* cubic YCu4Ag (space group F-43m): WC volume per atom 14.5 Å³ per atom
* tetragonal Tl2GaAl2N5 (space group I-4m2): TM volume per atom 13.1 Å³ per atom
* monoclinic K3RbSn2As4 (space group Cm): r²SCAN volume per atom 34.7 Å³ per atom
* tetragonal NbPdPt (space group I4mm): GGA-PBEsol volume per atom 15.8 Å³ per atom
* monoclinic Ag2P2O7 (space group C2/m): HSE volume per atom 13.0 Å³ per atom
* Ru2NiAl3 (space group P-3m1), +4.5% biaxial strain in the (0001) plane: GGA-PBEsol volume per atom 13.5 Å³ per atom
* PdGa5 (space group P-62m): r²SCAN volume per atom 16.6 Å³ per atom; vs lab value: PdGa5 (I4/mcm): volume 17.33 Å³/atom (diffraction)
* cubic TiNbVW (space group F-43m), at 1.5 gigapascals: HSE volume per atom 15.7 Å³ per atom
* Ba3SrPd4Ag2 (space group C2): GGA-PBEsol volume per atom 25.1 Å³ per atom
* Hg6S5Se (space group Pmm2): PET-MAD-S 1.6 (machine-learned potential) volume per atom 26.7 Å³ per atom
* cubic MgO2: MS-PBEl volume per atom 9.7 Å³ per atom
* tetragonal LaLuCu2O2Te2 (space group P4mm): MACE-MPA-0+D3(BJ) (machine-learned potential) volume per atom 18.6 Å³ per atom